Simulation summary

When CdP2 (space group P63/mmc) is calculated with optB86b-vdW, the E_form is 0.08 eV per atom.
When Cd3Se4TeZn2 (space group Imm2) is calculated with r2SCAN+rVV10, the E_form is -0.70 eV per atom.
We ran r2SCAN+rVV10 on AlO3Si (space group P-31m) and found that its E_form is -2.98 eV per atom.
When Ge2HfO6 (space group C2/c) (no spin) is calculated with r2SCAN meta-GGA, the E_form is -2.43 eV per atom.
When AgHg2InS4 (space group Pmn21) is calculated with r2SCAN meta-GGA, the E_form is -0.39 eV per atom.
When CuInSSe (space group I212121) is calculated with r2SCAN meta-GGA, the E_form is -0.59 eV per atom.
We ran r2SCAN meta-GGA on Ca5O6Sc (space group C2/m) and found that its E_form is -3.17 eV per atom.
We ran r2SCAN meta-GGA on AgCd2GaO4 (space group I-42m) and found that its E_form is -1.25 eV per atom.
When calcite-type BInO3 (space group R-3c) is calculated with r2SCAN meta-GGA, the E_form is -2.29 eV per atom.
We ran r2SCAN meta-GGA on Sr3Au4Sn4 (space group Immm) and found that its E_form is -0.63 eV per atom.
When Zr4InSn7 (space group I-4m2) is calculated with r2SCAN meta-GGA, the E_form is -0.43 eV per atom.
We ran r2SCANh on TeZn and found that its E_form is -0.62 eV per atom. Measurements on it find a formation enthalpy of -119.2 kJ/mol, or -0.6177 eV/atom (experimental value from handbooks).
We ran r2SCAN meta-GGA on LiO5Sc4 (space group I4/m) and found that its E_form is -3.18 eV per atom.
We ran r2SCAN+rVV10 on GeSb4S4 (space group P-3m1) and found that its E_form is -0.15 eV per atom.
When Ag2CaO4 (space group I41/a) is calculated with r2SCAN+rVV10, the E_form is -1.16 eV per atom.
We ran r2SCAN meta-GGA on cryptomelane KMn6O12 (space group I4/m) and found that its E_form is -2.09 eV per atom.
We ran HSE06+D3 on Ga2SbSe4 (space group P4/nnc) and found that its E_form is -0.56 eV per atom.
When O11Pb9Ti (space group P4) is calculated with r2SCAN+rVV10, the E_form is -1.52 eV per atom.
When pyrite-type Se2Zn is calculated with r2SCAN+rVV10, the E_form is -0.45 eV per atom.
When B2 AlPd (space group Pm-3m) is calculated with r2SCAN meta-GGA, the E_form is -0.89 eV per atom. In the lab, AlPd (phase not stated) shows a formation enthalpy of -39 kcal/mol (298 K).
When Mg2RuSi2 (space group C2/m) is calculated with r2SCAN meta-GGA, the E_form is -0.37 eV per atom.
When phoenicochroite (CrO5Pb2) is calculated with r2SCAN meta-GGA, the E_form is -1.67 eV per atom. When CrO5Pb2 (C2/m) is measured, the formation enthalpy is -1172 kJ/mol (298.15 K, acid solution calorimetry).
We ran r2SCAN meta-GGA on Cu3MgSc2 (space group P-3m1) and found that its E_form is -0.22 eV per atom.
We ran HSE06 hybrid DFT on Sn2MoO6 (space group P42/mnm) and found that its E_form is -1.72 eV per atom.